TmPt3 (Pm-3m): calculated and measured properties

Formation energy: calculated: vdW-DF3-opt2 -1.108 eV/atom; LDA -1.126 eV/atom; HSE06 -1.191 eV/atom; RPA, on the r2SCAN structure -1.1 eV/atom; rev-vdW-DF2 -1.104 eV/atom; OFR2 -1.123 eV/atom; LAK -1.093 eV/atom; r2SCANh -1.218 eV/atom; BLYP -1.121 eV/atom; PET-OMat (a learned potential that was trained on PBE), at its own relaxed structure and not DFT's -1.075 eV/atom; PBE -1.063 eV/atom; PBEsol -1.085 eV/atom; r2SCAN -1.16 eV/atom; B3LYP -1.254 eV/atom | lab: -364 kJ/mol, or -0.944 eV per atom (formation enthalpy, give or take 0.022, by direct synthesis calorimetry); -364.4 kJ/mol, or -0.9442 eV/atom (formation enthalpy, powder, direct synthesis calorimetry)
Volume: calculated: r2SCAN+rVV10 16.45 Å³/atom; LDA 15.95 Å³/atom; BLYP 18.14 Å³/atom; B3LYP 17.56 Å³/atom; PBE0 16.6 Å³/atom; PET-OMat (a learned potential that was trained on PBE), at its own relaxed structure and not DFT's 17.09 Å³/atom; MS2 16.25 Å³/atom; PBE 17.09 Å³/atom; PBEsol 16.36 Å³/atom; vdW-DF3-opt2 16.72 Å³/atom; AM05 16.27 Å³/atom; vdW-DF2 18.91 Å³/atom; HSE06+D3 15.83 Å³/atom; r2SCAN 16.71 Å³/atom | lab: 16.48 Å³/atom (diffraction)
Lattice constant a: calculated: LDA 3.996 Å; BLYP 4.171 Å; PBEsol 4.03 Å; PBE0 4.05 Å; BEEF-vdW 4.117 Å; HSE06 4.049 Å; PBE 4.089 Å; B3LYP 4.126 Å; HSEsol 4.011 Å; optB86b-vdW 4.061 Å; revPBE+D3 4.02 Å; OFR2 4.037 Å; r2SCAN 4.056 Å; r2SCAN+D4 4.044 Å | lab: 4.04 Å (diffraction); 4.042 Å (ordered Cu3Au type)